DFT results

formula & symmetry & functional & formation energy [eV per atom] & lab value \\
\hline
GaSbTe & Pnma & r²SCAN+rVV10 & -0.2 & - \\
Rb2AsCl5 & I4mm & r²SCAN+rVV10 & -1.6 & - \\
pyrostilpnite silver thioantimonite & - & HSE & -0.2 & Ag3SbS3 (R3c): formation enthalpy = -141 kJ/mol (at 298 K, by electromotive force measurements) \\
Ta$_3$CoAl$_2$C & Fd$\bar{3}$m & r²SCAN & -0.6 & - \\
S (sulfur) & Pnnm & r²SCAN+rVV10 & 0.0 & S (monoclinic, P21/c): formation enthalpy = 0.3 kJ/mol (298 K, relative to rhombic S) \\
LiMgAuSn & F$\bar{4}$3m & r²SCAN+rVV10 & -0.4 & - \\
LaNiGe$_3$ & Cmmm & r²SCAN & -0.6 & - \\
hexagonal zinc telluride & P6$_3$mc & r²SCAN+rVV10 & -0.5 & ZnTe (F-43m): formation enthalpy = -117.6 kJ/mol \\